Simulation summary

When ordered WS₀.₅Se₁.₅ (P3m1) is calculated with DFT (LDA) (remark: doubtful: it includes the strain energy of another functional's geometry), the formation energy is -0.69 eV/atom.
We ran rSCAN on Sr₂RuFeO₆ (P4/mmm) (+0.75% uniaxial strain parallel to [110]) and found that its DOS near EF (about ±0.2 eV) is 0.180 states/eV per atom, its spin polarization around the Fermi energy is -26.64 % and its maximum spin magnetic moment on a single atom is 3.592 μB.
When a sheet of ordered W₀.₅Mo₀.₅SSe (uniaxial strain εxx = +3.2%, x ∥ shortest lattice vector) is calculated with DFT (r2SCAN), the E_strained − E_unstrained is 10.96 meV/atom and the uniaxial stress (tension positive) is 3.594 N/m.
In experiments on unstrained SiC (R3m), the volume is 10.33 Å³/atom (diffraction). When silicon carbide (P3m1) (+1.5% (101̄0) biaxial strain) is calculated with GFN1-xTB (tight binding), the volume is 11.5 Å³/atom.
When unstrained TaGe2 (CrSi2 type, P6222) is measured, the density is 11.392 g/cm³ (X-ray density). When unstrained TaGe2 (hexagonal, P6222) is measured, a = 4.95, c = 6.74 Å. When C40 tantalum digermanide (+1.5% (0001) biaxial strain) is calculated with DFT-PBEsol, the unit-cell parameter a is 5.018 angstrom, the cell parameter along the c axis is 6.705 angstrom, the D_calc is 11.12 g/cm^3, the avg. NN distance rNN is 2.658 angstrom, the shortest Ge–X distance (X in the first shell) is 2.652 angstrom and the largest Ge–ligand distance in the first coordination shell is 2.918 angstrom.
When HfTi₂NbN₄ (P4mm) (-1.5% (100) biaxial strain) is calculated with PET-MAD-S 1.6 (machine-learned potential), the E_strained − E_unstrained is 5.754 meV/atom and the mean in-plane stress σ∥ (positive = tensile) is -5.866 GPa.
When Li₂NiW₂O₈ (P1̄) (-1.5% equibiaxial strain in (010), other strain components zero) is calculated with LDA+U, the total magnetic moment per atom is 0.15 μ_B/atom.
When Ge3SnTe4 (P4/mmm) is calculated with DFT-PBE, the volume is 28.7 Å³/atom.
When Gd₂CoGe₂ (C2/m) is calculated with PBE+U, the total magnetic moment per atom is 2.87 μ_B/atom.
When ordered Mg₀.₅Zn₀.₅O (R3̄m) is calculated with DFT-PBEsol, the lowest optical-branch frequency at the BZ center (negative for an imaginary mode) is 108.4 1/cm, the mean high-frequency relative permittivity is 4.108, the long-wavelength refractive index n∞ averaged over polarisation directions is 2.027 and the birefringence Δn (ne − no) is -0.039.
When PdSeS (Pca2₁) is calculated with rev-vdW-DF2, the volume is 20.2 Å³/atom.
We ran DFT-PBEsol on Sr₃Nb₂S₇ (C2/m) and found that its formation energy is -1.54 eV/atom.
We ran DFT-PBEsol on CrGa₄ (Im3̄m) and found that its formation energy is -0.16 eV/atom.
When ordered ScIn₀.₅Al₀.₅O₃ (R3) (ordered R3 structure with 54% unlike-atom pairs) is calculated with DFT (LDA), the formation energy is -3.27 eV/atom.
We ran RPBE on Zr₂TiN (P6₃/mmc) and found that its DOS near EF (about ±0.2 eV) is 0.869 states/eV per atom.
We ran r2SCAN+rVV10 on W₄PI (P4mm) and found that its DOS near EF (about ±0.2 eV) is 0.648 states/eV per atom.
We ran HSE06@PBE on Al2AsSb (R3m) and found that its calculated bandgap is 0.99 eV.
When NbWMo (Fmm2) is calculated with DFT-PBE, the DOS near EF (about ±0.2 eV) is 0.487 states/eV per atom and the mean carrier speed at the Fermi energy is 8.042 10⁵ m/s.
When Cs₂CuF₄ (I4/mmm) is calculated with optB88-vdW (remark: doubtful: it includes the strain energy of another functional's geometry), the formation energy is -2.58 eV/atom.
We ran DFT-PBE on L12 Pd₃Fe (-1.2% (001) biaxial strain) and found that its volume is 14.6 Å³/atom.
We ran DFT-PBE on ordered ZnS₀.₅Se₀.₅ (P3m1) and found that its D_calc is 4.587 g/cm^3, its avg. NN distance rNN is 2.396 angstrom, its unit-cell parameter a is 3.948 angstrom, its cell parameter along the c axis is 25.93 angstrom and its average distance from the Zn site to its 4 nearest neighbors is 2.423 angstrom.
When H₂ZrTeO₆ (R3̄) (under an applied pressure of 16 GPa) is calculated with DFT (r2SCAN), the electron effective mass m* is 0.99 m0.
We ran DFT-PBEsol on ordered Na₀.₅Li₀.₅FeP (P4mm) (-1% (001) biaxial strain) and found that its volume is 14.6 Å³/atom.
In experiments on PdCu (Pm-3m), the volume is 13.34 Å³/atom (diffraction). We ran PET-OMat-S (machine-learned potential) on B2 PdCu (Pm-3m) and found that its volume is 13.6 Å³/atom.